trigonal Ga4Se3S (space group P3m1), neutral antisite Ga on the S sublattice (Ga_S), vs. pure elements, 32 atoms/cell by LDA (remark: doubtful: it includes the strain energy of another functional's geometry) => E_form 3.02 eV
monoclinic cobalt diphosphide (space group P21/c) by r2SCAN+rVV10 => volume 12.8 Å³/atom
monoclinic Co4SiGe3 (010) (space group Cm), film 9.1 angstroms in thickness by PBEsol => electronic DOS in a window of about ±0.2 eV centered on the Fermi energy 0.787 states/eV per atom
trigonal Ga2NP (space group P3m1) by LDA => electronic DOS in a window of about ±0.2 eV centered on the Fermi energy 0.088 states/eV per atom
trigonal NiTeSe (11-20) (space group P3m1), film 3.7 angstroms in thickness by WC (remark: doubtful: it includes the strain energy of another functional's geometry) => specific surface energy 0.48 J m⁻²
orthorhombic InAlN2 (space group Pmn21), neutral antisite Al on the In sublattice (Al_In), supercell of 32 atoms by HSE06@PBE => theoretical max. energy gap near E_F 2.201 eV, theoretical HOMO-LUMO gap 2.201 eV; vs measured: Al0.5In0.5N (alloy, wurtzite, P63mc): optical gap = 2.56 eV (film, sputtered on sapphire, degenerate n-type 10^20-10^21 cm-3, Burstein-Moss shifted)
B20 iron monosilicide (001), film 11.1 angstroms in thickness by rSCAN (remark: doubtful) => electron work function 4.67 eV
rhombohedral AlGaO3 (space group R3c) by PBE0@PBE => theoretical max. energy gap near E_F 6.569 eV, theoretical HOMO-LUMO gap 6.569 eV; vs measured: AlGaO3 (alloy, R-3c): band gap = 6.45 eV (film, XPS energy-loss onset)